DFT results

crystal, space group, system, theory, remark, result, experiment
GeSi, Cm, -0.8% biaxial strain in the (010) plane, HSE06, -, theoretical E_g (direct) 1.582 eV, -
pre-perovskite PbTiO3, I4/m, +2% uniaxial strain along [110], optB88-vdW, -, m_e* 1.08 m0, -
AgCoNi, P3m1, -, vdW-DF, doubtful, atomic volume 14.2 Å^3/atom, -
As2Ga2In3P3, R3m, -, PBEsol, -, lowest zone-centre optic mode frequency (negative when imaginary) 36.56 cm^-1, -
B4CrMo2Ti, Amm2, +2% biaxial strain in the (100) plane, PBE, -, magnetization M 0.09 μ_B/atom, -
bcc Co, -, -, LDA, -, average DOS within approximately ±0.2 eV of the Fermi level 1.521 states/eV per atom; average Fermi velocity 3.008 10⁵ m/s; spin polarization near E_F -81.02 %; highest spin magnetic moment among all atomic sites 1.705 Bohr magnetons, "Co (Im-3m): ordered moment = 1.7 μB (film, for Co)"
CHfN2Zr2, I4/mmm, -, PET-OMat-S (machine-learned potential), -, G_VRH 150.9 GPa; VRH Young's modulus 373.2 GPa; elastic constant C11 432.4 GPa; elastic constant C12 169.0 GPa; elastic constant C13 111.0 GPa; elastic constant C33 480.8 GPa, -
CGeSn2, P-4m2, -, r²SCAN, -, atomic volume 21.9 Å^3/atom, -
SSeSn2, Amm2, -1% biaxial strain in the (001) plane, TASK, doubtful, theoretical E_g (direct) 1.496 eV, -
As2Ga3P, Cc, -, r²SCAN, -, shortest bond length from P to its first coordination sphere 2.368 Å; maximum first-shell bond length around phosphorus 2.379 Å, -
CdHgSe2, P3m1, -, PBEsol, -, atomic volume 28.5 Å^3/atom, -
Se2Zr, I41/amd, -, LDA, -, average DOS within approximately ±0.2 eV of the Fermi level 0.150 states/eV per atom; total-energy difference E − E_P21/c 82.70 meV/atom, -
ScAlO3, R32, +2% uniaxial strain along [0001], PBEsol, doubtful, harmonic mean of the directional hole effective masses 1.721 m0, -
MoNaO3, R-3c, started as R-3c, PBE, doubtful: it includes the strain energy of another functional's geometry, ΔE_f -2.02 eV per atom, -
CoIr, R-3m, -1.2% uniaxial strain along [0001], PBEsol, -, average transverse strain 0.217 %, -
N3Nb2Ta, Cm, -1.6% biaxial strain in the (001) plane, r²SCAN, -, average DOS within approximately ±0.2 eV of the Fermi level 0.056 states/eV per atom; total energy per atom referenced to zero strain 13.31 meV/atom; half-trace of the in-plane stress tensor (compression negative) -12.34 GPa, -
AlBGaN3, P3m1, -, PBE, -, a 2.995 Å; c-axis length 7.324 Å; density 4.365 g/cm^3; mean nearest-neighbour distance 1.739 Å, -
Mg6CdZnO8, C2/m, -, PBE, -, "a 20.20 Å; lattice constant b 3.056 Å; c-axis length 5.306 Å; density 4.597 g/cm^3; mean nearest-neighbour distance 2.132 Å; ∠(a, c) of the conventional cell 95.21 °", -
rutile NiF2, P42/mnm, -1.6% biaxial strain in the (001) plane, r²SCAN, -, highest spin magnetic moment among all atomic sites 1.738 Bohr magnetons; total energy per atom referenced to zero strain 3.898 meV/atom; half-trace of the in-plane stress tensor (compression negative) -3.137 GPa, "unstrained NiF2 (tetragonal, P42/mnm): ordered moment = 2 μB (for Ni, 23 K)"
NbO8TiV2, Cmmm, -1.5% uniaxial strain along [100], PBE, -, a 6.480 Å; lattice constant b 6.609 Å; c-axis length 5.966 Å; density 4.817 g/cm^3; mean nearest-neighbour distance 1.958 Å; shortest bond length from O to its first coordination sphere 1.922 Å, -
In3STe2, P-3m1, -, LDA, -, average DOS within approximately ±0.2 eV of the Fermi level 0.460 states/eV per atom, -
zabuyelite (CLi2O3), C2/c, +0.8% biaxial strain in the (001) plane, PBEsol, -, a 8.420 Å; lattice constant b 5.030 Å; c-axis length 6.115 Å; density 2.103 g/cm^3; mean nearest-neighbour distance 1.496 Å; shortest bond length from O to its first coordination sphere 1.282 Å, "CLi2O3 (C2/c): a = 8.361, b = 4.977, c = 6.196 Å (298 K, neutron powder diffraction, on the paper's own axes); unstrained CLi2O3 (monoclinic, C2/c): density = 2.11 g/cm³ (298 K)"
SSeTi, -, "2D sheet, on the lattice of HfSSe", PBEsol, -, VBM depth below vacuum 5.74 eV, -
HfO6SnSr2, C2/m, -1% biaxial strain in the (001) plane, PBE, -, total energy per atom referenced to zero strain 2.348 meV/atom; half-trace of the in-plane stress tensor (compression negative) -2.755 GPa, -